compound; symmetry; system; expt.; theory; remark; result
scandium chromium silicide (Sc₂Cr₃Si₅); No. 72; -; -; PBE; -; maximum local spin moment 0.000 μ_B
intermetallic CaCo₄Ga₈; No. 139; -; -; PBE; -; maximum local spin moment 0.000 μ_B
strontium manganese oxide (Sr₃Mn₂O₆); No. 167; -; -; r2SCAN; -; maximum local spin moment 4.420 μ_B
intermetallic Cr₂Al₅Sn; No. 12; -; -; PBE; -; maximum local spin moment 1.960 μ_B
Sc₂MnO₃S; No. 187; -; -; PBEsol; doubtful; maximum local spin moment 3.617 μ_B
AgFeS₂O₈; No. 12; -; -; PBE+U; -; maximum local spin moment 4.350 μ_B
γ-HMnO2; P21/c; -; -; PBE; -; maximum local spin moment 3.800 μ_B
CrZn₃As₂Cl₂; No. 35; [010]–[001] shear strain: +6.75%; -; HSEsol; -; maximum local spin moment 3.485 μ_B
BaFe2HfO6; R3; -2.4% biaxial strain in the (0001) plane; -; PBEsol; -; "maximum local spin moment 3.621 μ_B; energy relative to the unstrained structure 13.84 meV atom⁻¹; avg. in-plane stress (+ = tension) -7.623 GPa"
chromium fluoride (Cr₂F₅); No. 15; -; ordered moment 2.66 μB (for Cr, 2 K, neutron powder diffraction); HSE06; -; maximum local spin moment 3.079 μ_B
potassium manganese platinum fluoride (K₄MnPtF₁₂); No. 166; -; -; PBE; -; maximum local spin moment 2.412 μ_B
FeIr2NiC2; P-62m; -; -; PBE; -; maximum local spin moment 2.170 μ_B